First-principles data

As measured, Si2Sr (P4132) has a volume of 23.04 Å³/atom (diffraction). DFT-r2SCAN gives cubic Si₂Sr a V/N of 23.3 Å³/atom. SCAN predicts that AgCl₂K in No. 164 has a V/N of 25.2 Å³/atom. DFT-PBEsol predicts that Ba₃O₁₂Sn₄Sr in No. 25 (+1.2% axial strain in the [100] direction) has a V/N of 13.9 Å³/atom. DFT-PBEsol gives Ni2PdSn in Fm-3m a V/N of 13.6 Å³/atom. DFT-r2SCAN gives Al₂B₂BaO₇ in No. 155 ((0001) plane strained biaxially by +3%) a V/N of 15.4 Å³/atom. PBE+U gives Ba₃O₁₅Sr₂V₄ in No. 164 a V/N of 13.1 Å³/atom. MACE-MPA-0 (machine-learned potential) predicts that LaRu₄Sb₄Y in No. 12 has a V/N of 21.4 Å³/atom. SevenNet-0 (machine-learned potential) predicts that HfN₃Zr₂ in No. 164 has a V/N of 12.1 Å³/atom.